First-principles data

Compound, Space group, System, Theory, Remark, Result, lab value
triclinic Fe2Pt2NiPd, P1, -, r2SCAN meta-GGA, doubtful: it includes the strain energy of another functional's geometry, enthalpy of mixing ΔH_mix from the Cm end members FePtNi and FePtPd 17.51 meV atom⁻¹, -
orthorhombic NbMo5(0 1 0) slab, Cmmm, 4.5 Å film, DFT (PBE), doubtful: it includes the strain energy of another functional's geometry, specific surface energy 2.61 J/m², -
tetragonal Hf2TiCN2, I4/mmm, "neutral C-on-N antisite defect, 30-atom cell, from the pure elements", SevenNet-l3i5 (machine-learned potential), -, E_f 1.65 eV, -
L10 NiCu, P4/mmm, "Zn substituting for Cu, 1 in 16", r2SCAN+rVV10, doubtful, electronic density of states near the Fermi level (within about 0.4 eV) 1.013 states/eV per atom, -
orthorhombic ordered Ba0.5Sr0.5Hf0.5Zr0.5O3, Pmmm, -, DFT (PBE), -, calculated energy band gap 3.43 eV, -
trigonal ordered InSe0.5S0.5, P3m1, "sheet, 1 layer", HSE06@PBE, -, calculated smallest valence-to-conduction band gap at the same k-point 2.533 eV, -
orthorhombic MnFe2Co, Imm2, -, DFT (PBE), -, magnetic moment 2.03 μ_B/atom, -
orthorhombic KNaTe(0 0 1) slab, Pnma, 14.1 Å film, DFT (PBE), -, EA 1.75 eV, -
orthorhombic FeNiB2(0 1 0) slab, Pmn21, 5.1 Å film, r2SCAN meta-GGA, doubtful: it includes the strain energy of another functional's geometry, specific surface energy 2.59 J/m², -
Cu2InAlO4, Pnnm, -, r2SCAN meta-GGA, doubtful: it includes the strain energy of another functional's geometry, heat of formation -1.77 eV per atom, -
monoclinic ordered Ge1.5Si1.5N4, Cc, "B substituting for Ge (site 1 of 3), 1 in 6", PET-OMat-S (machine-learned potential), -, energy of substitution 0.16 eV, -
monoclinic zirconium(IV) oxide, P21/c, "neutral O vacancy defect (4-fold site), 24-atom cell", HSE06@PBE, -, calculated maximum gap around the Fermi energy 3.203 eV; calculated energy gap between occupied and unoccupied states 1.950 eV, undoped ZrO2 (P21/c): band gap = 5.5 eV
tetragonal NiIn2(1 0 1) slab, I4/mcm, 4.2 Å film, SevenNet-l3i5 (machine-learned potential), -, specific surface energy 0.56 J/m², -
hexagonal WTiSi2(0 1 0) slab, P-6m2, 8.9 Å film, DFT-LDA, doubtful: it includes the strain energy of another functional's geometry, specific surface energy 2.51 J/m², -
monoclinic NbWS2Te2, Cm, -, r2SCAN+D3(BJ), -, unit cell dimension a 12.99 Å; length of lattice vector b 3.437 Å; unit-cell edge length c 5.964 Å; volumetric mass density 7.525 g/cc; mean nearest-neighbour distance 2.525 Å; lattice parameter β (conventional cell) 98.84 °, -
monoclinic ordered Hf0.5Ti0.5GeSi(1 0 0) slab, C2, 8.7 Å film, DFT (PBEsol), -, specific surface energy 1.73 J/m², -
cubic Ta4Co2N, Fd-3m, "neutral interstitial C, 28-atom cell, from the pure elements", r2SCAN meta-GGA, doubtful: it includes the strain energy of another functional's geometry, E_f 0.37 eV, -
KLiZnS2, I-4m2, "(100) surface, 3.9 Å film", PBE0@PBE, -, EA 1.55 eV, -
ordered In0.5Ga0.5Se, -, "neutral In-on-Ga antisite defect in a sheet, 48-atom cell, from the pure elements", DFT (PBEsol), -, E_f 0.12 eV, -
tetragonal InGa2N3, I-4m2, "C substituting for N (next to 4 Ga), under +2% of biaxial strain in the (001) plane (on the ordered crystal's own axes), 16.7% C", DFT (PBEsol), -, "unit cell dimension a 3.348 Å; unit-cell edge length c 13.91 Å; doped-site bond distance d_avg, averaged over the 4 nearest neighbours 1.986 Å; relative change in volume per atom 1.217 %", -
RhAuPb4, I422, "(100) surface, 13.9 Å film", DFT (PBEsol), -, mean nearest-neighbour distance 2.838 Å; film thickness (nucleus to nucleus) 12.67 Å; min. internuclear distance 2.709 Å, -
triclinic Ti2NbVO8, P1, -, DFT (PBE), doubtful: it includes the strain energy of another functional's geometry, enthalpy of mixing ΔH_mix from the Pc end members TiVO4 and TiNbO4 -27.67 meV atom⁻¹, -
L12 CoNi3, Pm-3m, "neutral interstitial H, 32-atom cell, Ni-rich", DFT (PBEsol), -, E_f -0.03 eV, -
tetragonal PbTiO3, P4mm, "N substituting for O (1-fold site), 16.7% N", SCAN, doubtful, total magnetic moment per cell 0.913 μB, -
hexagonal SnC (tin monocarbide), P63mc, "neutral Sn-on-C antisite defect (site 1 of 3), 48-atom cell, Sn-rich", DFT (PBEsol), -, E_f 4.55 eV, -
HfSSe, -, sheet, HSE06 hybrid DFT, doubtful, ionization potential (IP) 6.37 eV, -
CdI2-type iron diiodide, -, "sheet, 1 layer", DFT-LDA, -, work function φ 5.14 eV, -
AsSbSTe2, -, "neutral Sb-on-Te antisite defect (3-fold site) in a sheet, under +1.6% of biaxial strain in its plane, 35-atom cell", PBE+D3, -, calculated maximum gap around the Fermi energy 0.861 eV; calculated energy gap between occupied and unoccupied states 0.000 eV, -
RhPt, R-3m, "(10-10) surface, 3.9 Å film", r2SCAN meta-GGA, -, work function φ 5.28 eV, -
trigonal Mg3Zn2CdS3Se3, P31m, -, r2SCAN+D3(BJ)-ATM, -, bulk modulus 61 GPa, -
CdO, Fm-3m, "(001) surface, 7.1 Å film", r2SCAN+D3(BJ), -, ionization potential (IP) 4.99 eV, -
trigonal ordered Sc0.25In0.25Al0.5N, P3m1, "neutral Sc vacancy defect, 32-atom cell", DFT (PBEsol), -, total magnetic moment per cell 3 μB; largest atomic spin magnetic moment 0.525 μB, -